Relaxed structures from a DFT study of interstitial Cu in BN (P63/mmc)

They can include metastable forms and reference structures, such as a clean host or a free molecule. Learned potentials proposed many of the starting structures, and made any amorphous part.

A periodic cell (B48CuN48, charge +1), relaxed in r2SCAN+rVV10 with forces of up to 0.19 eV/Å left:
97
Lattice="3.7508 -6.4965 6.5286 -7.5016 0 6.5286 -5.001 -8.662 0" pbc="T T T"
B -2.493 -7.199 1.712
N -5 -5.759 1.678
N -2.5 -5.76 1.688
B -3.749 -5.038 1.677
B -1.25 -5.044 1.703
N -3.75 -3.595 1.666
B -2.507 -2.876 1.742
B -3.721 -9.353 1.828
N -6.255 -7.916 1.775
N -3.748 -7.918 1.782
B -5 -7.194 1.757
N -1.254 -3.599 1.767
B 0.002 -2.905 1.818
N -2.509 -1.429 1.763
B -1.28 -0.688 1.828
N 0 -1.428 1.856
B -6.24 -3.605 4.758
N -4.999 -2.873 4.794
B -4.986 -1.434 4.77
B -3.752 -12.254 4.92
N -5.001 -11.533 4.947
N -2.501 -11.534 4.916
B -7.501 -10.092 4.923
B -2.502 -10.089 4.935
N -8.754 -9.369 4.871
N -6.254 -9.366 4.948
N -1.251 -9.368 4.906
B -8.754 -7.924 4.872
B -6.255 -7.922 4.938
B -1.254 -7.925 4.907
N -7.507 -7.2 4.906
N -5.004 -7.202 4.944
N -2.501 -7.203 4.94
N 0.001 -7.204 4.86
B -7.503 -5.759 4.86
B -4.999 -5.76 4.908
B -2.499 -5.761 4.933
B -0.001 -5.76 4.887
N -6.252 -5.036 4.853
N -3.75 -5.038 4.915
N -1.248 -5.039 4.929
N 1.252 -5.038 4.87
B -3.746 -3.597 4.884
B -1.25 -3.595 4.942
N -2.5 -2.872 4.927
B -5.003 -10.089 4.964
N -3.752 -9.368 4.955
B -3.753 -7.924 4.952
Cu -7.546 -1.392 6.471
N -6.252 -12.255 8.128
B -7.5 -11.533 8.147
B -5.002 -11.534 8.124
N -5 -10.091 8.105
N -2.498 -10.092 8.123
B -6.249 -9.369 8.117
B -3.748 -9.373 8.1
B -1.249 -9.369 8.148
N -6.251 -7.925 8.12
N -3.75 -7.927 8.116
N -1.251 -7.925 8.142
B -5.002 -7.204 8.107
B -2.499 -7.201 8.109
N -5 -5.761 8.139
N -2.501 -5.759 8.117
B -3.75 -5.037 8.136
B -1.251 -5.035 8.135
B -3.757 -13.692 8.214
N -3.751 -12.254 8.159
B -2.5 -11.534 8.16
N -7.499 -10.09 8.152
B -8.742 -9.367 8.212
N -8.75 -7.925 8.199
B -7.5 -7.204 8.16
B -0.007 -7.199 8.202
N -7.501 -5.76 8.189
N -0.001 -5.758 8.179
B -6.249 -5.045 8.198
N -3.75 -3.594 8.173
N -9.994 -10.091 8.291
N -6.245 -3.6 8.28
B -4.993 -2.875 8.257
B -3.748 -7.927 11.008
N -3.75 -9.37 11.186
N -4.999 -7.204 11.206
N -2.5 -7.203 11.199
B -7.5 -14.406 11.285
N -8.752 -13.697 11.315
B -5.014 -10.1 11.271
N -6.254 -9.369 11.302
B -6.268 -7.93 11.289
B -5.005 -5.743 11.298
N -6.254 -13.698 11.368
B -8.754 -12.25 11.391
B -6.255 -12.254 11.377
N -7.503 -11.533 11.391
N -5.003 -11.532 11.357
B -7.508 -10.091 11.382

A periodic cell (B48CuN48, charge +2, net moment 1 μB), relaxed in r2SCAN+rVV10 with forces of up to 0.11 eV/Å left:
97
Lattice="3.7508 -6.4965 6.5286 -7.5016 0 6.5286 -5.001 -8.662 0" pbc="T T T"
B -2.488 -7.205 1.684
N -4.993 -5.76 1.695
N -2.492 -5.764 1.681
B -3.74 -5.042 1.683
B -1.243 -5.049 1.7
N -3.744 -3.596 1.688
B -3.717 -9.359 1.776
N -3.745 -7.928 1.751
B -4.989 -7.192 1.785
N -1.245 -3.601 1.779
B -2.501 -2.887 1.782
B 0.014 -2.911 1.815
N -2.495 -1.43 1.826
N -0.001 -1.433 1.827
N -6.247 -7.91 1.879
B -1.269 -0.678 1.969
N 0.002 -7.203 4.814
B -6.235 -3.605 4.788
N -4.996 -2.871 4.82
B -4.98 -1.43 4.778
B -3.745 -12.255 4.904
N -4.994 -11.536 4.938
N -2.495 -11.535 4.898
B -7.496 -10.094 4.934
B -2.497 -10.091 4.916
N -8.744 -9.367 4.874
N -6.247 -9.369 4.949
N -3.747 -9.369 4.944
N -1.246 -9.37 4.877
B -8.744 -7.924 4.878
B -3.746 -7.925 4.946
B -1.252 -7.928 4.874
N -7.496 -7.201 4.922
N -2.495 -7.204 4.923
B -7.494 -5.761 4.876
B -4.995 -5.759 4.923
B -2.495 -5.762 4.927
B 0 -5.759 4.863
N -6.246 -5.037 4.876
N -3.745 -5.037 4.925
N -1.245 -5.039 4.918
N 1.257 -5.041 4.851
B -3.742 -3.596 4.902
B -1.246 -3.596 4.94
N -2.495 -2.873 4.935
B -4.996 -10.092 4.961
B -6.246 -7.924 4.951
N -4.996 -7.201 4.952
Cu -8.209 -1.269 6.519
N -6.243 -12.256 8.128
B -7.494 -11.534 8.127
B -4.993 -11.534 8.134
N -7.494 -10.092 8.129
N -4.992 -10.091 8.108
N -2.49 -10.091 8.13
B -6.243 -9.37 8.111
B -3.741 -9.371 8.105
N -6.243 -7.927 8.119
N -3.742 -7.926 8.105
B -7.495 -7.208 8.146
B -4.993 -7.205 8.102
B -2.492 -7.201 8.111
N -4.994 -5.762 8.131
N -2.491 -5.76 8.109
B -3.741 -5.04 8.12
B -1.245 -5.034 8.144
N -3.744 -3.596 8.142
N -3.743 -12.254 8.187
B -2.493 -11.532 8.18
N -9.995 -10.093 8.221
B -8.739 -9.37 8.168
B -1.244 -9.367 8.163
N -8.746 -7.929 8.167
N -1.24 -7.924 8.154
B -0.003 -7.198 8.242
N -7.495 -5.764 8.181
N 0.009 -5.759 8.221
B -6.243 -5.047 8.179
N -6.241 -3.6 8.243
B -4.988 -2.876 8.203
B -3.75 -13.687 8.276
B -3.706 -7.935 11.069
N -3.742 -9.372 11.205
B -6.279 -7.939 11.241
N -4.991 -7.212 11.229
N -2.48 -7.198 11.176
B -7.488 -14.411 11.27
N -8.744 -13.699 11.306
B -5.002 -10.105 11.258
N -6.248 -9.373 11.275
B -4.996 -5.733 11.287
N -6.245 -13.698 11.36
B -8.748 -12.252 11.376
B -6.25 -12.255 11.367
N -7.498 -11.534 11.374
N -4.995 -11.534 11.353
B -7.505 -10.095 11.357

A periodic cell (B100CuN100, charge +1), relaxed in r2SCAN+rVV10 with forces of up to 0.12 eV/Å left:
201
Lattice="12.5026 0 0 6.2513 10.8276 0 0 0 13.0573" pbc="T T T"
Cu 17.958 10.576 0.029
N 6.252 0.72 1.644
B 5.005 1.445 1.639
N 5.005 2.887 1.63
N 7.503 2.885 1.633
B 3.756 3.608 1.642
B 6.253 3.609 1.627
B 8.749 3.609 1.64
N 11.252 5.047 1.631
N 13.754 5.05 1.641
N 3.752 5.051 1.648
N 6.252 5.052 1.634
N 8.753 5.05 1.62
B 7.502 5.77 1.64
B 10.003 5.773 1.625
B 12.502 5.772 1.637
N 10.001 7.217 1.627
N 12.504 7.216 1.64
B 11.253 7.938 1.633
N 11.252 9.383 1.634
N 3.754 0.722 1.657
N 8.751 0.718 1.739
B 2.513 1.448 1.695
B 7.497 1.444 1.668
N 2.504 2.887 1.661
N 10.002 2.881 1.675
N 12.505 2.886 1.71
B 11.251 3.608 1.672
B 13.759 3.61 1.668
B 5.001 5.768 1.669
B 15.004 5.77 1.66
N 5.001 7.215 1.741
N 7.5 7.217 1.673
N 15.002 7.213 1.703
B 8.753 7.936 1.668
B 13.752 7.937 1.684
N 8.753 9.382 1.701
N 13.752 9.382 1.701
B 10.007 10.106 1.662
B 12.501 10.105 1.657
N 1.258 0.722 1.78
N 11.257 0.713 1.822
B 9.985 1.45 1.752
B 12.523 1.459 1.798
B 6.252 7.922 1.759
B 16.247 7.924 1.799
N 6.252 9.382 1.844
B 7.521 10.105 1.799
B 14.991 10.102 1.798
N 16.238 9.37 1.921
B 17.482 10.078 1.987
B 1.25 0.723 4.934
B 3.75 0.723 4.916
B 6.25 0.723 4.914
B 8.75 0.723 4.935
B 11.251 0.725 4.947
N 2.499 1.444 4.921
N 5 1.444 4.907
N 7.501 1.444 4.916
N 10.002 1.446 4.931
N 12.501 1.445 4.932
B 2.5 2.889 4.917
B 5 2.888 4.908
B 7.5 2.888 4.909
B 10 2.891 4.919
B 12.502 2.89 4.923
N 3.749 3.611 4.909
N 6.25 3.61 4.904
N 8.75 3.611 4.907
N 11.251 3.61 4.914
N 13.752 3.61 4.915
B 3.749 5.054 4.917
B 6.25 5.053 4.912
B 8.751 5.055 4.905
B 11.252 5.055 4.907
B 13.751 5.054 4.914
N 5 5.777 4.92
N 7.5 5.776 4.907
N 10.001 5.775 4.901
N 12.501 5.776 4.905
N 15.001 5.776 4.918
B 4.999 7.219 4.938
B 7.502 7.219 4.922
B 10.001 7.219 4.906
B 12.501 7.219 4.91
B 15.001 7.218 4.931
N 6.25 7.941 4.936
N 8.751 7.941 4.913
N 11.25 7.941 4.904
N 13.751 7.941 4.922
N 16.251 7.941 4.946
B 6.252 9.383 4.949
B 8.753 9.384 4.924
B 11.252 9.384 4.911
B 13.75 9.384 4.93
N 7.501 10.106 4.935
N 10.001 10.106 4.913
N 12.501 10.107 4.915
N 15.001 10.107 4.945
N 17.503 10.107 4.941
B 16.25 9.384 4.953
N 1.25 0.723 8.116
N 3.751 0.723 8.138
N 6.251 0.724 8.144
N 8.751 0.723 8.126
N 11.252 0.723 8.116
B 2.501 1.445 8.128
B 5.001 1.445 8.143
B 7.5 1.445 8.136
B 10 1.446 8.117
B 12.503 1.446 8.112
N 2.501 2.888 8.137
N 5.001 2.888 8.148
N 7.501 2.888 8.14
N 10.002 2.889 8.123
N 12.502 2.889 8.121
B 3.751 3.61 8.144
B 6.25 3.61 8.145
B 8.75 3.61 8.133
B 11.252 3.611 8.125
B 13.753 3.611 8.132
N 3.751 5.054 8.147
N 6.251 5.054 8.145
N 8.751 5.054 8.139
N 11.252 5.054 8.138
N 13.753 5.054 8.144
B 5.001 5.775 8.142
B 7.501 5.775 8.139
B 10.001 5.775 8.139
B 12.502 5.776 8.143
B 15.003 5.775 8.145
N 5.001 7.22 8.134
N 7.501 7.219 8.133
N 10.002 7.219 8.142
N 12.502 7.22 8.149
N 15.003 7.219 8.144
B 6.252 7.939 8.125
B 8.752 7.941 8.133
B 11.252 7.942 8.145
B 13.752 7.941 8.145
B 16.252 7.939 8.134
N 6.251 9.385 8.122
N 8.752 9.385 8.128
N 11.252 9.386 8.145
N 13.752 9.385 8.142
N 16.253 9.385 8.13
B 7.503 10.107 8.117
B 10.002 10.107 8.136
B 12.502 10.107 8.143
B 15.001 10.107 8.129
B 17.503 10.106 8.114
B 1.261 0.729 11.249
B 11.242 0.76 11.17
N 9.992 1.458 11.232
N 12.507 1.456 11.218
B 6.276 9.365 11.215
N 7.511 10.106 11.249
N 17.507 10.111 11.221
B 8.745 0.727 11.309
N 2.499 1.446 11.343
B 9.997 2.904 11.321
B 12.505 2.906 11.309
N 11.252 3.615 11.345
B 5.001 7.218 11.34
N 6.257 7.936 11.292
N 16.252 7.942 11.345
B 8.766 9.382 11.345
B 16.231 9.374 11.287
N 15 10.108 11.328
B 3.753 0.724 11.383
B 6.251 0.725 11.405
N 5 1.445 11.416
N 7.502 1.446 11.38
B 2.501 2.892 11.378
B 4.999 2.889 11.415
B 7.498 2.891 11.391
N 3.748 3.612 11.415
N 6.249 3.611 11.415
N 8.748 3.614 11.382
N 13.754 3.615 11.377
B 3.751 5.056 11.411
B 6.249 5.054 11.404
B 8.752 5.057 11.4
B 11.252 5.06 11.395
B 13.752 5.06 11.406
N 5 5.781 11.398
N 7.501 5.775 11.401
N 10.002 5.777 11.411
N 12.502 5.778 11.416
N 15.003 5.777 11.415
B 7.51 7.213 11.356
B 10.005 7.219 11.406
B 12.501 7.22 11.42
B 14.997 7.217 11.395
N 8.753 7.942 11.375
N 11.252 7.941 11.421
N 13.752 7.942 11.41
B 11.255 9.383 11.412
B 13.746 9.383 11.388
N 10.006 10.108 11.389
N 12.502 10.109 11.413

A periodic cell (B100CuN100, charge -1), relaxed in r2SCAN+rVV10:
201
Lattice="12.5026 0 0 6.2513 10.8276 0 0 0 13.0573" pbc="T T T"
Cu 6.25 9.396 0.199
N 12.504 7.218 1.648
N 3.745 0.719 1.7
N 6.253 0.721 1.657
N 8.76 0.718 1.699
B 2.485 1.431 1.744
B 4.997 1.441 1.671
B 7.509 1.44 1.669
B 10.02 1.431 1.738
N 2.498 2.884 1.689
N 5.001 2.888 1.664
N 7.504 2.888 1.66
N 10.007 2.884 1.68
N 12.504 2.893 1.72
B 3.749 3.611 1.678
B 6.253 3.616 1.672
B 8.756 3.611 1.669
B 11.255 3.609 1.685
B 13.753 3.609 1.691
N 3.754 5.058 1.688
N 6.252 5.061 1.701
N 8.751 5.058 1.676
N 11.254 5.053 1.651
N 13.754 5.053 1.659
B 5.005 5.796 1.742
B 7.499 5.796 1.735
B 10.003 5.776 1.678
B 12.504 5.775 1.656
B 15.004 5.776 1.689
N 10.008 7.216 1.705
N 14.999 7.215 1.716
B 11.252 7.939 1.676
B 13.755 7.939 1.682
N 11.248 9.383 1.672
N 13.759 9.383 1.677
B 9.984 10.098 1.734
B 12.504 10.103 1.666
B 15.024 10.098 1.736
N 11.266 0.718 1.847
B 12.503 1.448 1.829
N 5 7.232 1.844
N 7.505 7.232 1.84
B 8.756 7.938 1.817
B 16.25 7.938 1.823
N 8.743 9.376 1.841
N 16.264 9.375 1.844
N 1.239 0.718 1.85
B 6.252 8.022 1.924
B 7.434 10.066 1.932
B 17.575 10.065 1.926
N 6.253 9.384 2.704
B 6.252 9.383 4.382
N 6.252 7.924 4.817
N 7.516 10.113 4.818
N 17.491 10.113 4.816
B 1.255 0.706 4.898
B 6.252 0.722 4.946
B 11.25 0.706 4.894
N 7.5 1.445 4.946
N 12.504 1.442 4.903
B 7.502 2.887 4.945
B 10.002 2.884 4.946
B 12.504 2.878 4.925
N 8.752 3.608 4.948
N 11.253 3.609 4.936
N 13.754 3.608 4.94
B 8.75 5.053 4.944
B 11.252 5.052 4.926
B 13.755 5.052 4.93
N 10.003 5.774 4.93
N 12.504 5.774 4.921
N 15.005 5.774 4.938
B 5.017 7.223 4.894
B 7.487 7.223 4.891
B 9.995 7.223 4.917
B 12.504 7.22 4.924
B 15.012 7.223 4.921
N 8.752 7.941 4.894
N 11.253 7.941 4.93
N 13.754 7.941 4.931
N 16.255 7.941 4.899
B 8.741 9.395 4.893
B 11.251 9.386 4.945
B 13.756 9.386 4.943
B 16.266 9.394 4.892
N 12.503 10.107 4.947
B 3.752 0.721 4.958
B 8.753 0.722 4.95
N 2.505 1.446 4.968
N 5.004 1.445 4.953
N 9.999 1.446 4.959
B 2.502 2.884 4.954
B 5.002 2.887 4.951
N 3.753 3.608 4.957
N 6.252 3.607 4.95
B 3.755 5.053 4.951
B 6.252 5.053 4.953
N 5.002 5.77 4.963
N 7.503 5.769 4.958
N 10.007 10.108 4.963
N 15 10.108 4.957
N 1.251 0.724 8.106
N 11.253 0.724 8.104
B 2.5 1.444 8.136
B 10.004 1.444 8.132
B 12.503 1.444 8.108
N 12.504 2.889 8.146
N 6.253 5.054 8.149
B 5.002 5.776 8.129
B 7.503 5.777 8.129
N 5.001 7.218 8.098
N 7.503 7.219 8.1
N 10.004 7.219 8.143
N 15.003 7.219 8.14
B 6.252 7.942 8.07
B 8.752 7.941 8.105
B 16.255 7.941 8.102
N 6.252 9.385 8.074
N 8.754 9.384 8.104
N 16.254 9.384 8.1
B 7.502 10.106 8.074
B 10.002 10.106 8.134
B 15.005 10.106 8.13
B 17.505 10.106 8.072
N 3.751 0.723 8.157
N 6.252 0.723 8.179
N 8.753 0.723 8.153
B 5.001 1.444 8.171
B 7.503 1.444 8.169
N 2.501 2.889 8.163
N 5.002 2.888 8.179
N 7.503 2.888 8.177
N 10.003 2.889 8.16
B 3.751 3.61 8.165
B 6.252 3.611 8.168
B 8.753 3.61 8.163
B 11.253 3.61 8.153
B 13.753 3.61 8.155
N 3.751 5.054 8.158
N 8.753 5.054 8.157
N 11.254 5.054 8.166
N 13.753 5.054 8.167
B 10.003 5.776 8.151
B 12.503 5.776 8.163
B 15.004 5.776 8.151
N 12.503 7.219 8.166
B 11.253 7.941 8.152
B 13.754 7.941 8.151
N 11.253 9.385 8.161
N 13.754 9.385 8.158
B 12.503 10.106 8.164
N 6.25 7.932 11.145
B 6.25 9.384 11.098
N 7.507 10.11 11.155
N 17.495 10.111 11.153
B 1.252 0.728 11.282
B 11.249 0.728 11.282
N 12.502 1.444 11.319
B 4.996 7.214 11.274
B 7.504 7.214 11.273
N 8.75 7.941 11.313
N 16.253 7.941 11.315
B 8.757 9.384 11.28
B 16.246 9.384 11.28
B 3.75 0.722 11.408
B 8.751 0.723 11.41
N 2.499 1.444 11.383
N 10.002 1.444 11.385
B 2.499 2.888 11.431
B 10.002 2.888 11.432
B 12.502 2.888 11.406
N 3.75 3.61 11.448
N 6.25 3.611 11.445
N 11.252 3.609 11.435
N 13.752 3.609 11.434
B 3.75 5.054 11.427
B 6.25 5.053 11.4
B 8.751 5.054 11.426
B 11.252 5.054 11.447
B 13.752 5.054 11.447
N 5 5.776 11.375
N 7.5 5.776 11.374
N 10.001 5.776 11.431
N 12.502 5.775 11.447
N 15.003 5.776 11.432
B 10.001 7.219 11.402
B 12.502 7.219 11.447
B 15.003 7.219 11.403
N 11.251 7.941 11.433
N 13.753 7.941 11.433
B 11.252 9.384 11.431
B 13.752 9.384 11.432
N 10 10.106 11.383
N 15.003 10.106 11.385
B 6.25 0.722 11.457
N 4.999 1.444 11.45
N 7.501 1.444 11.452
B 5 2.888 11.453
B 7.501 2.888 11.454
N 8.751 3.61 11.45
N 12.502 10.106 11.453

A periodic cell (B100CuN100, charge +1), relaxed in r2SCAN+rVV10:
201
Lattice="12.5026 0 0 6.2513 10.8276 0 0 0 13.0573" pbc="T T T"
N 1.252 0.724 1.617
N 3.753 0.725 1.606
N 6.254 0.725 1.61
N 8.754 0.724 1.621
N 11.253 0.724 1.624
B 2.502 1.447 1.614
B 5.003 1.447 1.612
B 7.504 1.446 1.615
B 10.004 1.445 1.62
B 12.504 1.445 1.621
N 2.502 2.89 1.621
N 5.003 2.89 1.618
N 7.504 2.89 1.613
N 10.003 2.89 1.613
N 12.505 2.889 1.618
B 3.752 3.612 1.62
B 6.253 3.611 1.612
B 8.753 3.611 1.607
B 11.255 3.609 1.608
B 13.755 3.612 1.616
N 3.753 5.056 1.619
N 6.253 5.056 1.606
N 8.754 5.056 1.596
N 11.254 5.054 1.598
N 13.754 5.056 1.609
B 5.002 5.778 1.612
B 7.501 5.777 1.595
B 10.005 5.776 1.58
B 12.506 5.778 1.593
B 15.005 5.778 1.612
N 5.002 7.222 1.612
N 7.503 7.221 1.587
N 10.003 7.221 1.584
N 12.505 7.222 1.583
N 15.005 7.221 1.611
B 6.252 7.943 1.601
B 8.751 7.945 1.574
B 11.256 7.944 1.573
B 13.756 7.944 1.598
B 16.254 7.943 1.615
N 6.253 9.386 1.611
N 8.754 9.388 1.586
N 11.255 9.387 1.583
N 13.755 9.387 1.605
N 16.256 9.387 1.621
B 7.502 10.109 1.602
B 10.005 10.11 1.588
B 12.506 10.109 1.598
B 15.006 10.108 1.616
B 17.505 10.109 1.62
B 10.005 7.256 4.545
N 8.743 7.949 4.635
N 11.261 7.951 4.615
B 8.726 5.037 4.732
N 9.999 5.782 4.703
B 7.488 7.22 4.722
B 12.511 7.221 4.724
B 8.747 9.399 4.746
B 11.255 9.397 4.733
B 10.001 2.884 4.849
N 8.749 3.609 4.815
N 11.251 3.611 4.831
B 6.239 5.048 4.837
B 11.275 5.04 4.753
B 13.76 5.049 4.848
N 7.494 5.774 4.753
N 12.505 5.776 4.77
N 6.251 7.939 4.825
N 13.751 7.939 4.823
B 13.752 9.385 4.846
N 7.5 10.105 4.84
N 10.001 10.108 4.778
N 12.501 10.107 4.826
B 1.248 0.723 4.879
B 3.749 0.725 4.854
B 6.249 0.723 4.869
B 8.751 0.721 4.89
B 11.251 0.721 4.897
N 2.498 1.442 4.888
N 4.999 1.443 4.879
N 7.5 1.443 4.885
N 10.001 1.446 4.89
N 12.501 1.444 4.9
B 2.499 2.885 4.896
B 4.997 2.886 4.886
B 7.495 2.883 4.861
B 12.505 2.884 4.875
N 3.748 3.606 4.895
N 6.249 3.608 4.869
N 13.751 3.608 4.884
B 3.749 5.048 4.888
N 4.997 5.774 4.872
N 15.003 5.774 4.878
B 4.998 7.217 4.867
B 15.003 7.217 4.867
N 16.252 7.938 4.892
B 6.248 9.385 4.853
B 16.251 9.383 4.894
N 15 10.105 4.887
N 17.503 10.105 4.897
Cu 9.873 6.533 6.525
N 1.252 0.723 8.166
N 3.752 0.72 8.172
N 6.253 0.723 8.167
N 8.754 0.723 8.172
N 11.254 0.723 8.171
B 2.502 1.446 8.165
B 5.002 1.445 8.166
B 7.503 1.442 8.182
B 10.004 1.441 8.201
B 12.504 1.444 8.182
N 2.502 2.889 8.162
N 5.005 2.889 8.167
N 7.504 2.886 8.222
N 12.505 2.887 8.218
B 3.753 3.61 8.163
B 6.253 3.608 8.207
B 13.756 3.609 8.203
N 3.752 5.055 8.163
N 6.254 5.054 8.238
N 13.754 5.055 8.224
B 5 5.777 8.193
B 15.006 5.777 8.184
N 5 7.22 8.186
N 15.005 7.22 8.177
B 6.242 7.945 8.223
B 13.761 7.944 8.209
B 16.254 7.944 8.168
N 6.251 9.385 8.188
N 11.254 9.384 8.234
N 13.754 9.385 8.178
N 16.254 9.386 8.161
B 7.496 10.112 8.198
B 10.002 10.11 8.218
B 12.508 10.11 8.188
B 15.005 10.108 8.165
B 17.502 10.108 8.167
N 10.004 2.886 8.273
B 8.751 3.595 8.311
B 11.258 3.596 8.312
B 7.492 5.773 8.337
B 12.515 5.773 8.324
N 7.497 7.219 8.31
N 12.507 7.219 8.287
B 8.727 7.958 8.335
B 11.276 7.955 8.31
N 8.75 9.386 8.25
N 8.746 5.044 8.421
N 11.266 5.042 8.427
N 10.001 7.212 8.36
B 10.009 5.735 8.497
B 1.249 0.721 11.439
B 3.749 0.721 11.438
B 6.249 0.72 11.44
B 8.75 0.72 11.443
B 11.251 0.72 11.444
N 2.5 1.442 11.435
N 4.999 1.442 11.435
N 7.499 1.441 11.444
N 10.001 1.442 11.45
N 12.501 1.442 11.442
B 2.5 2.885 11.437
B 4.999 2.885 11.44
N 3.749 3.607 11.435
N 13.752 3.608 11.445
B 3.749 5.051 11.441
N 4.999 5.772 11.445
N 15.002 5.772 11.443
B 4.999 7.216 11.445
B 15.002 7.216 11.443
N 13.752 7.938 11.448
N 16.252 7.938 11.438
B 6.249 9.382 11.444
B 11.251 9.383 11.449
B 13.752 9.382 11.442
B 16.252 9.382 11.437
N 7.5 10.104 11.443
N 10.001 10.104 11.446
N 12.501 10.103 11.441
N 15.002 10.104 11.437
N 17.502 10.104 11.438
B 7.498 2.884 11.456
B 10 2.885 11.468
B 12.503 2.885 11.456
N 6.249 3.607 11.451
N 8.749 3.606 11.472
N 11.252 3.606 11.472
B 6.248 5.05 11.458
B 8.749 5.049 11.483
B 11.253 5.048 11.481
B 13.753 5.051 11.454
N 7.5 5.772 11.473
N 10.001 5.773 11.473
N 12.501 5.772 11.469
B 7.498 7.216 11.466
B 10 7.218 11.477
B 12.503 7.216 11.46
N 6.25 7.938 11.452
N 8.75 7.939 11.462
N 11.251 7.937 11.459
B 8.75 9.384 11.453

A periodic cell (B100CuN100, charge +1), relaxed in r2SCAN+rVV10:
201
Lattice="12.5026 0 0 6.2513 10.8276 0 0 0 13.0573" pbc="T T T"
N 1.249 0.724 1.587
N 3.75 0.724 1.593
N 6.25 0.724 1.618
N 8.751 0.724 1.62
N 11.252 0.724 1.601
B 2.501 1.446 1.582
B 5.001 1.446 1.605
B 7.5 1.446 1.62
B 9.999 1.446 1.607
B 12.5 1.446 1.583
N 2.5 2.889 1.591
N 5 2.889 1.611
N 7.501 2.889 1.623
N 10.001 2.889 1.611
N 12.501 2.889 1.596
B 3.751 3.612 1.6
B 6.251 3.611 1.618
B 8.75 3.611 1.617
B 11.249 3.612 1.6
B 13.752 3.612 1.589
N 3.75 5.055 1.61
N 6.25 5.055 1.621
N 8.751 5.055 1.619
N 11.251 5.055 1.608
N 13.752 5.055 1.602
B 5 5.776 1.614
B 7.5 5.776 1.616
B 10 5.777 1.611
B 12.501 5.777 1.606
B 15.003 5.777 1.607
N 5 7.22 1.613
N 7.5 7.22 1.609
N 10.001 7.22 1.611
N 12.501 7.22 1.615
N 15.002 7.22 1.617
B 6.25 7.94 1.602
B 8.751 7.941 1.601
B 11.251 7.942 1.61
B 13.752 7.942 1.617
B 16.252 7.941 1.613
N 6.25 9.385 1.592
N 8.751 9.385 1.59
N 11.251 9.386 1.61
N 13.752 9.386 1.623
N 16.253 9.386 1.613
B 7.501 10.105 1.584
B 10.002 10.107 1.594
B 12.502 10.107 1.615
B 15.002 10.107 1.617
B 17.502 10.106 1.598
B 1.262 0.698 4.61
N 2.498 1.451 4.691
N 12.499 1.452 4.708
B 2.504 2.907 4.722
B 12.487 2.924 4.705
N 13.748 3.623 4.733
N 7.496 10.096 4.67
B 3.757 0.723 4.781
B 11.225 0.717 4.777
N 9.995 1.451 4.841
B 9.989 2.897 4.836
N 3.744 3.618 4.815
N 11.241 3.621 4.789
B 11.243 5.068 4.84
B 13.746 5.074 4.816
N 6.243 7.945 4.842
N 8.745 7.944 4.843
B 6.241 9.38 4.764
B 8.751 9.38 4.768
N 9.995 10.111 4.809
N 17.497 10.112 4.805
B 6.246 0.727 4.886
B 8.74 0.727 4.881
N 7.494 1.45 4.9
N 4.994 1.45 4.853
B 4.996 2.895 4.852
B 7.493 2.893 4.894
N 6.243 3.615 4.893
N 8.744 3.615 4.885
B 3.744 5.065 4.855
B 6.243 5.06 4.888
B 8.743 5.06 4.883
N 4.992 5.782 4.888
N 7.493 5.78 4.888
N 9.994 5.782 4.879
N 12.494 5.785 4.853
N 14.995 5.785 4.862
B 4.991 7.225 4.875
B 7.494 7.222 4.855
B 9.996 7.225 4.871
B 12.495 7.23 4.882
B 14.994 7.229 4.885
N 11.244 7.948 4.883
N 13.745 7.949 4.896
N 16.245 7.949 4.885
B 11.248 9.389 4.866
B 13.744 9.391 4.899
B 16.242 9.389 4.865
N 12.495 10.113 4.894
N 14.996 10.113 4.894
Cu 13.345 1.545 6.536
N 6.264 0.718 8.175
N 8.761 0.717 8.217
B 5.021 1.442 8.213
B 7.513 1.441 8.185
N 5.017 2.884 8.2
N 7.515 2.884 8.174
B 3.776 3.612 8.237
B 6.268 3.607 8.173
B 8.762 3.607 8.192
N 3.766 5.05 8.192
N 6.266 5.049 8.158
N 8.765 5.048 8.162
N 11.265 5.049 8.204
N 13.767 5.049 8.242
B 5.018 5.771 8.169
B 7.515 5.77 8.155
B 10.012 5.771 8.17
B 12.514 5.773 8.204
B 15.02 5.773 8.2
N 5.016 7.214 8.17
N 7.515 7.215 8.161
N 10.014 7.214 8.154
N 12.515 7.213 8.163
N 15.017 7.213 8.167
B 6.264 7.931 8.192
B 8.765 7.932 8.173
B 11.265 7.935 8.16
B 13.766 7.935 8.167
B 16.267 7.933 8.182
N 8.764 9.381 8.212
N 11.264 9.38 8.168
N 13.765 9.379 8.167
N 16.265 9.378 8.217
B 10.018 10.098 8.217
B 12.516 10.101 8.171
B 15.013 10.1 8.204
N 3.768 0.717 8.261
B 2.541 1.448 8.348
B 10 1.44 8.299
N 2.518 2.889 8.322
N 10.014 2.883 8.254
B 11.252 3.614 8.28
B 13.772 3.62 8.336
N 6.263 9.38 8.256
B 7.514 10.079 8.28
B 17.508 10.093 8.302
N 1.262 0.723 8.351
N 11.248 0.71 8.406
N 12.513 2.886 8.37
B 12.479 1.437 8.468
B 6.255 0.721 11.444
N 5.004 1.443 11.447
N 7.504 1.443 11.446
B 5.005 2.887 11.45
B 7.504 2.887 11.446
N 6.254 3.608 11.44
N 8.755 3.608 11.447
B 3.754 5.053 11.448
B 6.254 5.052 11.439
B 8.755 5.053 11.441
N 5.004 5.774 11.438
N 7.505 5.774 11.433
N 10.005 5.774 11.438
N 12.505 5.774 11.445
N 15.006 5.774 11.445
B 5.003 7.218 11.443
B 7.505 7.218 11.439
B 10.005 7.218 11.436
B 12.506 7.219 11.438
B 15.006 7.218 11.442
N 6.254 7.94 11.444
N 8.755 7.94 11.436
N 11.255 7.94 11.432
N 13.756 7.94 11.435
N 16.256 7.94 11.443
B 8.756 9.382 11.45
B 11.256 9.383 11.438
B 13.756 9.383 11.44
N 10.005 10.105 11.445
N 12.505 10.105 11.436
N 15.006 10.105 11.448
B 1.254 0.72 11.475
B 3.756 0.721 11.456
B 8.754 0.721 11.457
B 11.253 0.72 11.476
N 2.503 1.443 11.461
N 10.005 1.443 11.469
N 12.505 1.443 11.471
B 2.505 2.888 11.467
B 10.004 2.887 11.464
B 12.505 2.889 11.476
N 3.754 3.609 11.454
N 11.255 3.609 11.464
N 13.756 3.609 11.466
B 11.255 5.054 11.452
B 13.756 5.054 11.456
B 6.253 9.382 11.46
B 16.255 9.383 11.455
N 7.505 10.105 11.457
N 17.506 10.105 11.467
